Calculations on SiGe (space group P$\bar{6}$m2, hexagonal) (+1.2% biaxial strain in the (0001) plane) with LDA yield a calculated bandgap of 0.38 eV. Experimentally, Si0.5Ge0.5 (alloy, amorphous) has an optical gap of 1.43 eV (film, hydrogenated a-Si,Ge:H, about 50 at.% Ge, magnetron sputtered, Tauc plot).
Calculations on rock-salt NaF (space group Fm-3m) with HSE06@PBE yield a calculated bandgap of 8.51 eV. Measurements on it find an optical gap of 10.6 eV (lowest absorption peak).
Calculations on CaF$_2$ (space group Fm$\bar{3}$m, cubic) (at 8 GPa) with HSE06 yield a calculated bandgap of 9.99 eV. When CaF2 (Fm-3m) at ambient pressure is measured, the band gap is 12.1 eV.
With HSE06, we obtain for antifluorite Mg$_2$Si (-2.25% uniaxial strain along [110], other dimensions held) (remark: doubtful: the step to a band edge, which was taken from another method's bands, may not hold here) a calculated bandgap of 0.45 eV. As measured, unstrained Mg2Si (Fm-3m) has a band gap of 0.77 eV (extrapolated to 0 K).
Calculations on ZnMgSSe (space group P3m1, trigonal) (at 3 GPa) with LDA yield a calculated bandgap of 1.64 eV.
Calculations on LiCdN (space group F-43m) (on the lattice of LiZnN) with B3LYP yield a calculated bandgap of 1.43 eV.
With r2SCAN, we obtain for V (space group Im-3m) (+1.5% biaxial strain in the (110) plane) a calculated bandgap of 0.00 eV. In the lab, unstrained V (Im-3m) shows a band gap of 0 eV (a metal, no gap).
Calculations on CdZnSe2 (space group P3m1) (on the lattice of MgZnSe2) with PBEsol yield a calculated bandgap of 0.76 eV. When unstrained CdZnSe2 (alloy, F-43m) is measured, the band gap is 2.1 eV (experimental value quoted from Adachi's 2009 compilation).
With GW (G0W0 from PBE), we obtain for cubic BAs (space group F-43m) (-1.2% biaxial strain in the (110) plane) a calculated bandgap of 1.61 eV. Experimentally, unstrained BAs (cubic (zinc blende), F-43m) has a band gap of 1.82 eV (single crystal, 300 K, UV-visible absorption).
Calculations on infinite-layer CuCaO$_2$ (at 5 GPa) with r2SCAN yield a calculated bandgap of 0.00 eV. In experiments on CuCaO2 (P4/mmm) at ambient pressure, the band gap is 1.5 eV.
Calculations on Tl$_2$SiF$_6$ (space group Fm$\bar{3}$m, cubic) with HSE06@PBE yield a calculated bandgap of 6.02 eV.
With GLLB-SC, we obtain for rock-salt SrS (space group Fm-3m) (+3% shear strain between [001] and [110]) a calculated bandgap of 4.75 eV. As measured, unstrained SrS (rock salt, Fm-3m) has a band gap of 4.3 eV (indirect).
Calculations on antifluorite Na$_2$Te (-3% uniaxial strain along [001]) with GW (G0W0 from PBE) yield a calculated bandgap of 3.47 eV.
Calculations on zinc-blende GaP (space group F-43m) (-0.75% biaxial strain in the (001) plane) with GW (G0W0 from PBEsol) yield a calculated bandgap of 1.97 eV. As measured, unstrained GaP (zinc blende, F-43m) has a band gap of 2.26 eV (indirect).
With HSE06, we obtain for V$_2$TiCN$_2$ (space group P$\bar{6}$m2, hexagonal) (on the lattice of TiW2CN2) a calculated bandgap of 0.00 eV.
Calculations on Ca$_3$PCl$_3$ (space group Pm$\bar{3}$m, cubic) (+3% biaxial strain in the (001) plane) with GW (G0W0 from PBEsol) yield a calculated bandgap of 3.52 eV.